First-principles data

monoclinic AgGaSe2O8 (C2/m), neutral antisite silver on the gallium sublattice, supercell of 48 atoms | DFT-HSE06 | calculated widest gap near the Fermi level: 1.724 eV | calculated gap between filled and empty levels: 0.174 eV | net spin moment of the cell: 2 μB | largest spin moment on one atom: 0.684 μB
tetragonal BaZnSe2 (P42/m), indium-for-zinc substitution, 1 in every 8 substituted | HSE12 | calculated widest gap near the Fermi level: 2.080 eV | net spin moment of the cell: 1 μB | largest spin moment on one atom: 0.180 μB
wolframite-type nickel molybdate, selenium-for-molybdenum substitution, 1 in every 4 substituted | DFT-r2SCAN (remark: not the ground state) | calculated widest gap near the Fermi level: 1.302 eV | calculated gap between filled and empty levels: 1.302 eV; vs expt.: undoped NiMoO4 (P2/c): band gap 1.7 eV (polycrystal, 295 K, optical reflectance edge)
orthorhombic Ga5Al3AsSb7 (Pmm2), cadmium-for-aluminum substitution (site 2 of 3), 1 in every 6 substituted | TASK | calculated widest gap near the Fermi level: 0.686 eV | calculated gap between filled and empty levels: 0.000 eV
B-V2O5 (C2/c), C substituting for O (site 1 of 3), 10% C | DD-r2SCANH | calculated widest gap near the Fermi level: 1.301 eV | calculated gap between filled and empty levels: 1.301 eV | net spin moment of the cell: 2 μB | largest spin moment on one atom: 0.920 μB; vs expt.: undoped V2O5 (orthorhombic Pmmn): optical gap 2.08 eV (powder, 300 K, UV-vis diffuse reflectance)
orthorhombic LuCuPbSe3 (Cmcm), zirconium-for-lutetium substitution, 1 in every 6 substituted | DFT-HSE06 (remark: doubtful: the moment doesn't fit the electron count, so bands are partly filled on this k-mesh) | calculated widest gap near the Fermi level: 1.242 eV | calculated gap between filled and empty levels: 0.000 eV | net spin moment of the cell: 0.750 μB | largest spin moment on one atom: 0.278 μB
tetragonal LiAg3I4 (I-42m), neutral silver vacancy defect (site 2 of 2), supercell of 32 atoms | DFT-PBEsol | calculated widest gap near the Fermi level: 1.967 eV | calculated gap between filled and empty levels: 0.000 eV
Sb2STe2 (Cm), neutral S interstitial, 30-atom cell | r2SCANh (remark: doubtful) | calculated widest gap near the Fermi level: 0.228 eV | calculated gap between filled and empty levels: 0.228 eV
In3SbS6 (P21/m), Pb substituting for Sb, 1 in 4 | DFT-PBEsol | calculated widest gap near the Fermi level: 1.441 eV | calculated gap between filled and empty levels: 0.000 eV
triclinic NaGa5S9 (P1), near pair | DD-PBE0 | calculated widest gap near the Fermi level: 2.219 eV | calculated gap between filled and empty levels: 2.219 eV
trigonal CdZn3S3Se (P3m1), gallium-for-cadmium substitution (next to 4 S), 1 in every 8 substituted | DFT-HSE06 | calculated widest gap near the Fermi level: 1.089 eV | calculated gap between filled and empty levels: 0.000 eV
scheelite zirconium germanate, tungsten-for-zirconium substitution, 1 in every 4 substituted | DFT-HSE06 (remark: doubtful: the run may have ended in a false, metastable or unconverged electronic or spin state) | calculated widest gap near the Fermi level: 2.236 eV | calculated gap between filled and empty levels: 2.232 eV | net spin moment of the cell: 2 μB | largest spin moment on one atom: 1.237 μB